Compound	Space group	measured	Functional	Calculated band gap [eV]
lithium selenogallate	Pna21, #33	band gap 3.13 eV (295 K, optical transmittance)	HSE06	3.2
Na2MoO4	Fd-3m	optical gap 4.57 eV (absorption edge from [F(R)hv]^2 plot, UV-Vis diffuse reflectance)	HSE06	6.1